AlGeSi2Te [R-3m] | HSE06 | calculated E_g^dir: 1.70 eV
tetragonal Ag2MgSnS4 [I-4] | HSE06 | calculated E_g^dir: 1.93 eV
trigonal GaSCl [P3m1] | r2SCAN+rVV10 | calculated E_g^dir: 3.10 eV
wurtzite BeS [P63mc] | HSE06 | calculated E_g^dir: 6.24 eV | density: 2.38 g/cm^3 | formation energy with respect to competing phases: 7 meV atom⁻¹; vs experimental value: BeS (cubic, F-43m): density = 2.36 g/cm³ (298 K)
tetragonal K5Ni2O4F [I4/mmm] | r2SCAN+U | calculated E_g^dir: 2.75 eV
trigonal Ta2V4O9 [P3c1] | r2SCAN+U | calculated E_g^dir: 1.41 eV | bandgap calculated with spin–orbit coupling (SOC): 1.08 eV
WMoI4 [Cmc21] | HSE06 | calculated E_g^dir: 2.66 eV
tetragonal ZnSb2O4 (zinc antimonite) [P4_2/mbc] | HSE06 | calculated E_g^dir: 3.66 eV
tetragonal CuAlGe2P4 [I-42m] | HSE06+D3 | calculated E_g^dir: 1.16 eV | bandgap calculated with spin–orbit coupling (SOC): 0.94 eV | density: 3.97 g/cm^3 | formation energy with respect to competing phases: 11 meV atom⁻¹
orthorhombic SmInS3 [Pmc2_1] | HSE06+D3 (remark: 4f levels left out) | calculated E_g^dir: 2.35 eV
orthorhombic copper germanate [Pmma] | r2SCAN+U | calculated E_g^dir: 2.79 eV; vs experimental value: CuGeO3 (dehydrated dioptase type, R-3): band gap = 3.47 eV (powder, 300 K, UV-VIS reflectance)
trigonal Sc2O2S (scandium oxysulfide) [P-3m1] | r2SCAN | calculated E_g^dir: 3.29 eV